Crystal & Symmetry & System & Theory & Remark & Theoretical Eg^dir [eV] & experimental value \\
\hline
tetragonal LaTaO4 & I-4m2 & - & AM05 & - & 2.974 & - \\
ST12 Ge & - & - & HSE06 hybrid DFT & - & 0.772 & - \\
(010) monoclinic CoAuC2Se2 surface & Pc & slab thickness = 5.6 Å & HSE06 hybrid DFT & - & 0.999 & - \\
tetragonal SiS2 & P4_2/nmc & two-dimensional (2D) nanosheet, 1L & HSE06@PBE & - & 3.340 & - \\
rhombohedral GeBiSbTe4 & R3m & - & r2SCAN meta-GGA & - & 0.289 & GeBiSbTe4 (trigonal, R-3m): band gap 0.2 eV \\
thortveitite-type Mg2As2O7 & C2/m & (110) surface, 5.2 Å film & HSE06@PBE & doubtful: differences from other cells or methods may come from unequal k-meshes, smearings or other settings & 5.030 & - \\
trigonal PbBrI & P3m1 & two-dimensional (2D) nanosheet, 1L & HSE06@PBE & - & 3.853 & - \\
monoclinic WMoS3Se & Cm & - & HSE06 hybrid DFT & - & 2.114 & - \\
(10-10) AlN surface & - & slab thickness = 8.1 Å & DFT (PBEsol) & - & 2.652 & bulk AlN (hexagonal, P63mc): band gap 6.28 eV (0 K) \\
GaAl4As5 & Imm2 & - & RPBE & - & 1.649 & - \\
α-PbO2-type SnO2 & Pbcn & (001) surface, 5.2 Å film & HSE06@PBE & - & 2.429 & SnO2 (Pbcn): band gap 3.74 eV (film, optical transmission) \\
tetragonal HfSnS4 & I4_1/a & - & PBE0@PBE & - & 1.968 & - \\
(110) zincblende GaN surface & - & slab thickness = 8.0 Å & DFT (PBE) & - & 1.528 & bulk GaN (sphalerite, F-43m): band gap 3.27 eV \\
Ga2O3 & - & (100) film, about 12 Å thick, with Al for the outermost Ga & DFT-LDA & - & 2.552 & - \\
chalcopyrite ZnGeP2 & I-42d & - & PBE+D3(BJ) & - & 1.169 & smallest direct gap 2.37 eV (chalcopyrite, 298 K) \\
rhombohedral As2Se3 & R-3m & two-dimensional (2D) nanosheet, 3 monolayers & DFT-LDA & - & 0.320 & bulk As2Se3 (phase not stated): smallest direct gap 2.2 eV (single crystal, optical absorption and photoconduction) \\
(110) cubic BN surface & F-43m & slab thickness = 12.7 Å & PBE0@PBE & - & 5.330 & BN (hexagonal (layered), P63/mmc): smallest direct gap 6.42 eV (film, 300 K, photocurrent excitation spectroscopy) \\
Sb2SeTe2 & R3m & - & HSEsol & - & 0.289 & Sb2SeTe2 (R-3m): band gap 0.34 eV (296 K, optical transmission) \\
Si2N2O & - & film with its surfaces parallel to the (110) planes, ~9 Å thick & PW91 & - & 3.844 & - \\
orthorhombic Al5P2As3 & Imm2 & - & PBE+D4 & - & 1.534 & - \\
KSbSe2 & P2/c & (001) surface, 12.5 Å film & HSE06@PBE & - & 1.681 & - \\
TiO2(B) & - & (001) face, slab thickness = 12.5 Å & DFT (PBE) & - & 2.781 & bulk TiO2 (anatase, I41/amd): smallest direct gap 3.98 eV (experiment quoted from earlier work) \\
(11-20) trigonal AlBN2 surface & P3m1 & slab thickness = 4.3 Å & HSE06@PBE & - & 3.189 & - \\
(010) orthorhombic SnGeO4 surface & Cmmm & slab thickness = 9.8 Å & DFT (PBE) & - & 0.876 & - \\